First-principles data

| formula | space group | system | theory | remark | result | observed |
|---|---|---|---|---|---|---|
| Ge1 S1 | P6₃mc | two-dimensional crystal, 2-layer | HISS | - | computed smallest direct gap 2.637 eV | bulk Ge1 S1 (Pnma): smallest direct gap 1.6 eV (single crystal, room-temperature absorption) |
| Mg1 O7 Zn6 | Imm2 | neutral vacancy on the O sublattice (VO) (site 2 of 4), pure-element reservoirs, 28-atom supercell | MACE-MPA-0 (machine-learned potential) | - | defect formation energy 4.8 eV | - |
| I3 In2 Na1 | Immm | (001) face, t_film = 21.5 Å | DFT (r2SCAN) | - | ionization energy 5.0 eV | - |
| Au3 Ir3 La8 Rh1 | R3̄m | neutral vacancy on the La sublattice (VLa) (6-fold site), calculated in a cell of 30 atoms | DFT (r2SCAN) | - | density of states within about 0.4 eV of the Fermi level 0.577 states/eV per atom | - |
| ilmenite-type ZnGeO₃ | - | Nb substitutional on Ge (NbGe), 1/8 substitution | DFT (LDA) | doubtful: the moment doesn't fit the electron count, so bands are partly filled on this k-mesh | net spin moment of the cell 0.882 μB; largest spin moment on one atom 0.494 μB | - |
| F5 O1 Sn2 | C2/m | P substitutional on O (PO), 1/4 substitution | DFT-PBEsol | - | substitution energy 5.1 eV | - |
| L12 Fe₃Ge | - | Zr substitutional on Fe (ZrFe), dopant: Zr, 8.33% | DFT-PBEsol | - | lattice constant a 3.652 Å; mean distance from the doped site to its 12 nearest neighbours 2.667 Å; change in volume per atom 5.845 % | - |
| Cu1 N2 P1 | I4̄2d | Nb substitutional on Cu (NbCu), 1/10 substitution | AM05 | doubtful: it includes the strain energy of another functional's geometry | substitution energy 3.4 eV | - |
| Pd4 Ti3 | R3̄ | Cu substitutional on Pd (CuPd) (8-fold site), 1/16 substitution | DFT (LDA) | - | density of states within about 0.4 eV of the Fermi level 1.103 states/eV per atom | - |
| Fe4 Ni7 Pd1 | Cmmm | - | hybrid DFT (HSE06) | - | net moment 1.5 μB/atom | - |
| O3 V1 Zn1 | Pnma | - | SevenNet-0 (machine-learned potential) | - | volume 10 Å³/atom | - |
| Ag2 Se4 Te1 | Pbam | Sb substitutional on Se (SbSe) (2-fold site), 1/16 substitution | hybrid DFT (HSE06) | doubtful: the cells may differ in a second way, such as a distortion that only some of them made, so their differences needn't come from the stated change | substitution energy -0.5 eV | - |
| Ti5MnPt6 | Immm | (001) surface, 17.6 Å film | DFT-PBEsol | - | surface energy 2.4 J/m2 | - |
| orthorhombic perovskite ScCrO₃ | - | neutral vacancy on the Cr sublattice (VCr), calculated in a cell of 40 atoms | DFT-PBEsol | not the ground state | net spin moment of the cell 18 μB; largest spin moment on one atom 2.283 μB | - |
| Co3 Ir4 Ru2 | Imm2 | - | PET-OMat-S (machine-learned potential) | - | transverse speed of sound in a polycrystal 3.239 km/s; elastic Debye temperature 451.1 K | - |
| Ca2SF2 | - | (11-20) film, about 10 Å thick (on the ordered crystal's own axes), with Zn for the outermost Ca | DFT-PBEsol | - | electron affinity 4.0 eV | - |